Simulation summary

Co2NiSn (P4/mmm)
functional: GAM
frequency of the lowest Γ-point optical mode (negative values denote imaginary frequencies): 141.8 1/cm

Nb₄Ru₂NiAl₉ (P4mm)
functional: DFT-PBEsol
frequency of the lowest Γ-point optical mode (negative values denote imaginary frequencies): 71.91 1/cm

Sr₄Au₃Sb (I4/mmm), +2% biaxial strain in the (001) plane
functional: HSE12s+SOC
calculated energy gap: 0.00 eV

MoNi₅ (Cmmm)
functional: BLYP
remark: doubtful: it includes the strain energy of another functional's geometry
formation energy from the elements: 0.01 eV per atom

BiSb₃P₄S₄ (P1)
functional: r²SCAN+D3(BJ)
Hill shear modulus: 12.95 GPa
Young's modulus (Voigt–Reuss–Hill average): 31.92 GPa
Poisson's ratio (Voigt–Reuss–Hill average): 0.233

ZnCuAg3 (Cm)
functional: DFT-PBEsol
formation energy from the elements: 0.01 eV per atom

COTe (R3m), +1% uniaxial strain along [11-20]
functional: HSE06+D3
remark: doubtful: the differences between the cells may be largely numerical noise or rounding; without LO-TO splitting
highest Γ-point phonon frequency: 2033 1/cm

LaPt5As (P4/mmm)
functional: LAK
DOS within ~0.2 eV of E_F: 0.377 states/eV per atom

1T-TaS2 (P-3m1)
functional: SCAN+rVV10
DOS within ~0.2 eV of E_F: 0.490 states/eV per atom
mean Fermi speed: 5.438 10⁵ m/s

wurtzite HgTe (P63mc)
functional: AM05
c44: 10.89 GPa
Poisson's ratio (Voigt–Reuss–Hill average): 0.351
longitudinal wave velocity of the polycrystalline aggregate: 2.760 km s⁻¹
S-wave velocity of the polycrystalline material: 1.321 km s⁻¹
Debye temperature from elastic constants: 134.8 K
experimental value: HgTe (F-43m): Poisson's ratio = 0.344 (isotropic average of measured elastic constants), longitudinal speed of sound = 2.76 km/s (298 K), Debye temperature = 141.5 K

TaW₇ (P4/mmm), +2% biaxial strain in the (100) plane, other dimensions held
functional: DFT (LDA)
DOS within ~0.2 eV of E_F: 0.388 states/eV per atom

NbRu₃O₈ (C2/m)
functional: SevenNet-l3i5 (machine-learned potential)
formation energy from the elements: -1.38 eV per atom